DFT results

Ge incorporated on the Si sublattice (Ge_Si) in Ag2ZnSiS4 (Pmn21) (1 in 4) was studied in mBEEF (remark: doubtful: it includes the strain energy of another functional's geometry), where its substitutional energy equals 1.0 eV.
Within r2SCAN, Os substituting for Fe in B2 CoFe (Pm-3m) (1 in 16) is found to have an electronic density of states near the Fermi level (within about 0.4 eV) of 0.472 states/eV per atom, a spin polarization around the Fermi energy of -35.66 %, a net spin magnetization integrated over the cell of 75.9 Bohr magnetons and a largest atomic spin magnetic moment of 3.122 Bohr magnetons.
Neutral O in an interstitial position (O_i) in Y2ZrN3 (I4/mmm) (30-atom cell) was studied in HSE06, where its electronic density of states near the Fermi level (within about 0.4 eV) equals 0.114 states/eV per atom.
Within r²SCAN+SOC, a neutral In-on-As antisite defect (In_As) in In4AsSb3 (I-42m) (32-atom cell, from the pure elements) (remark: doubtful: it includes the strain energy of another functional's geometry) is found to have a formation energy of 1.4 eV.
Within PBEsol, the (110) surface of Zr5C2N3 (I4/mmm) (6.9 Å film) is found to have an electronic density of states near the Fermi level (within about 0.2 eV) of 0.272 states/eV per atom.
Within RS-DDH, Nb incorporated on the Cu sublattice (Nb_Cu) in chalcopyrite copper gallium disulfide (1 in 10) is found to have a theoretical width of the largest electronic gap close to EF of 1.351 eV and a theoretical energy separation between the highest filled and lowest empty states of 0.444 eV. Measurements on undoped CuGaS2 (I-42d) find a band gap of 2.43 eV.
Within rev-vdW-DF2, the (100) surface of SrPtGa3 (Cmcm) (6.3 Å film) (remark: doubtful: it includes the strain energy of another functional's geometry) is found to have a γ_surf of 1.2 J m-2.
The (010) surface of CsTl4I5 (Immm) (10.6 Å film) was studied in LDA, where its E_vac − E_CBM equals 2.8 eV.
Within HSE06, a neutral S-site vacancy (V_S) (site 3 of 5) in Pb5SnS5Se (Pm) (24-atom cell) is found to have a theoretical width of the largest electronic gap close to EF of 0.411 eV and a theoretical energy separation between the highest filled and lowest empty states of 0.266 eV.
O substituting for F (1-fold site) in CsSbF4 (C2) (1 in 16) was studied in DD-PBE0, where its theoretical energy separation between the highest filled and lowest empty states equals 4.680 eV, its net spin magnetization integrated over the cell equals 1 Bohr magnetons and its largest atomic spin magnetic moment equals 0.193 Bohr magnetons.
A neutral Y-on-Al antisite defect (Y_Al) in Y2ZnAl (P4/mmm) (32-atom cell) was studied in SOGGA, where its electronic density of states near the Fermi level (within about 0.4 eV) equals 0.869 states/eV per atom.
The (010) surface of BaLaAgS3 (P21/m) (6.4 Å film) was studied in PBEsol, where its ionization potential (IP) equals 4.2 eV.
Within TPSS, a neutral Ge-on-Sn antisite defect (Ge_Sn) in SnGe5Si2 (Pm) (32-atom cell, from the pure elements) (remark: doubtful: it includes the strain energy of another functional's geometry) is found to have a formation energy of -0.5 eV.
Within optB88-vdW, a neutral Zr interstitial (Zr_i) in vacancy-ordered double perovskite cesium hexachlorozirconate (36-atom cell) (remark: doubtful: the moment doesn't fit the electron count, so bands are partly filled on this k-mesh) is found to have a theoretical width of the largest electronic gap close to EF of 3.024 eV and a theoretical energy separation between the highest filled and lowest empty states of 0.000 eV. When Cs2ZrCl6 (Fm-3m) is measured, the optical gap is 4.77 eV (nanostructure, UV-visible absorption onset).
Ca8Y (I4/mmm) was studied in r2SCAN, where its mean atomic volume equals 42 Å³ per atom.
La4Ni3O8 (I4/mmm) was studied in HSE03, where its electronic density of states near the Fermi level (within about 0.4 eV) equals 0.224 states/eV per atom.